Simulation summary

formula; symmetry; system; functional; remark; result; measured
CaYCu2Ga4; Amm2; (010) surface, 10.6 Å film; DFT-PBEsol; -; specific surface energy 1.33 J/m2; -
(11-20) ScYRb2S4 surface; P-3m1, trigonal; d_slab = 3.9 Å; hybrid DFT (HSE06); -; ionization potential 5.77 eV; -
Zr3O; -; thin film exposing the (11-20) face, ca. 11 Å thick, outermost zirconium exchanged for hafnium; MVS; -; electron work function 3.55 eV; -
cobalt; P6/mmm, hexagonal; -; WC; -; "average DOS within approximately ±0.2 eV of the Fermi level 0.729 states/eV per atom; Fermi velocity averaged over the Fermi surface 3.497 10⁵ m/s; spin polarisation in the vicinity of the Fermi level -50.17 %; maximum local spin moment 1.697 μ_B"; Co (P63/mmc): ordered moment = 1.71 μB (powder, for Co)
ThSrBr6; -; substitutional S impurity at the Br site (next to 2 Th) in a sheet, on 1 of 24 sublattice sites; HISS; doubtful; calculated maximum bandgap in the neighbourhood of the Fermi energy 2.406 eV; -
Ga2PdRu; Cmmm, orthorhombic; -; SG4; -; average DOS within approximately ±0.4 eV of the Fermi level 0.292 states/eV per atom; -
B2 RuV; -; substitutional K impurity at the vanadium site, on 1 of 16 sublattice sites; hybrid DFT (HSE06); -; average DOS within approximately ±0.4 eV of the Fermi level 0.800 states/eV per atom; -
TaHfS2Se2; Cm, monoclinic; -; HSE06+D3(BJ); -; average DOS within approximately ±0.4 eV of the Fermi level 0.260 states/eV per atom; -
Zr3C2; R-3m; (11-20) surface, 5.0 Å film; DFT (r2SCAN); -; specific surface energy 2.67 J/m2; -
molybdenum mononitride; P6_3/mmc, hexagonal; -; PBEsol+SOC; -; average DOS within approximately ±0.4 eV of the Fermi level 0.431 states/eV per atom; -
AuCoBaP; P4/nmm, tetragonal; -; DFT (LDA); doubtful: it includes the strain energy of another functional's geometry; ΔHf -0.81 eV per atom; -
Al3Pd2Co; P4/mmm, tetragonal; substitutional Au impurity at the Co site, on 1 of 4 sublattice sites; hybrid DFT (HSE06); doubtful; net magnetic moment of the simulation cell (spin only) 4.864 μ_B; -